LDA gives NaAg2BiTe4 [Fmm2] a volume per atom of 34.7 Å3/atom.
PBE gives a (100)-oriented tetragonal ZrWTe8 surface [P422, No. 89] (13.2 Å film) a density of states N(E) averaged over approximately E_F ± 0.2 eV of 0.578 states/eV per atom.
Experimentally, CaF2 (Fm-3m) has a surface energy of 0.45 J/m² (experimental). vdW-DF-cx gives a (010)-oriented orthorhombic CaF2 surface [Pmc21, No. 26] (16.7 Å film) (remark: doubtful: it includes the strain energy of another functional's geometry) a surface energy of 0.80 J/m².
HSE06 predicts that a (010)-oriented monoclinic ScAl5N6 surface [C2/m, No. 12] (8.8 Å film) has an ionization energy of 5.45 eV.
r2SCAN predicts that a (001)-oriented orthorhombic CaBi2 surface [Cmcm, No. 63] (9.0 Å film) has a density of states N(E) averaged over approximately E_F ± 0.2 eV of 0.482 states/eV per atom.
PBE predicts that a (10-10)-oriented trigonal CoGe2 surface [P-3m1, No. 164] (13.1 Å film) has a workfunction of 4.30 eV.
Experiment gives AlN (wurtzite, P63mc) an electron affinity of 1.9 eV (298 K). WC gives a (110)-oriented zincblende AlN surface (4.6 Å film) a conduction band minimum below the vacuum level of 3.63 eV.
MACE-MPA-0 (machine-learned potential) predicts that neutral In_i in Nb2InC MAX phase (32-atom cell, from the pure elements) has a defect formation enthalpy ΔH_f of 4.85 eV.
AM05 predicts that neutral V_Ge in cubic Si4C3Ge [P-43m, No. 215] (64-atom cell, from the pure elements) (remark: doubtful: it includes the strain energy of another functional's geometry) has a defect formation enthalpy ΔH_f of 0.45 eV.
WC predicts that a (010)-oriented CrB-type ZrSi surface (5.0 Å film) (remark: doubtful: it includes the strain energy of another functional's geometry) has a surface energy of 1.89 J/m².
PBE gives Al_Pt in a sheet of PtS2 (25% Al) (remark: doubtful: the moment doesn't fit the electron count, so bands are partly filled on this k-mesh) a net μ_spin per cell of 0.834 Bohr magnetons and a maximum spin magnetic moment on a single atom of 0.066 Bohr magnetons.
LDA predicts that neutral V_Li in orthorhombic LiMgN (24-atom cell, from the pure elements) (remark: doubtful: it includes the strain energy of another functional's geometry) has a defect formation enthalpy ΔH_f of 2.21 eV.
AM05 predicts that the (0001) surface of Lu2S3 [R-3c] (9.0 Å film) has a conduction band minimum below the vacuum level of 4.42 eV.
LDA gives a (100)-oriented film of WP (about 11 Å thick, with N for the outermost P) a calculated bandgap energy of 0.00 eV.
PBE predicts that neutral V_O (site 4 of 4) in orthorhombic Sn2GeSiO8 [Cmm2, No. 35] (24-atom cell, from the pure elements) (remark: doubtful: it includes the strain energy of another functional's geometry) has a defect formation enthalpy ΔH_f of 3.98 eV.
PET-OMAD-S+D3(BJ) (machine-learned potential) gives a (11-20)-oriented trigonal CdHg2S3 surface [P3m1, No. 156] (8.5 Å film) a surface energy of 0.51 J/m².
r2SCAN+rVV10 predicts that Au substituting for Cu in L10 NiCu [P4/mmm] (1 in 16) (remark: doubtful) has a density of states N(E) averaged over approximately E_F ± 0.4 eV of 1.054 states/eV per atom.
PBE predicts that the (010) surface of InGaS3 [Cm] (7.6 Å film) has a mean nearest-neighbour distance of 2.340 Å, a slab thickness between the outermost nuclei of 7.244 Å and a shortest nearest-neighbor distance of 2.219 Å.
HSE06 gives Te_As in hexagonal K2Be2AsP [P-6m2, No. 187] (1 in 4) (remark: doubtful) a net μ_spin per cell of 0.500 Bohr magnetons and a maximum spin magnetic moment on a single atom of 0.028 Bohr magnetons.
PBEsol gives the (010) surface of HfMoP2 [Imm2] (6.8 Å film) a density of states N(E) averaged over approximately E_F ± 0.2 eV of 0.672 states/eV per atom.
In the lab, AlP (F-43m) shows a = 5.463 Å. PBEsol predicts that zinc-blende AlP [F-43m] has an a-axis length of 5.476 Å.
PBEsol predicts that La substituting for Sr in Sr2HfZrO6 [I4/m] (1 in 6) has an a-axis length of 5.720 Å, a c lattice constant of 8.310 Å, an average bond length at the dopant site (8 nearest neighbors) of 2.679 Å and a ΔV_atom/V_atom of 0.024 %.
PBE0@PBE predicts that a (10-10)-oriented 4H-SiC surface [P63mc, No. 186] (10.7 Å film, hydrogen-capped) has an ionization energy of 5.97 eV.
PBE gives a (11-20)-oriented ferroelectric LiTaO3 surface [R3c, No. 161] (10.3 Å film) (remark: doubtful: it includes the strain energy of another functional's geometry) a surface energy of 1.12 J/m².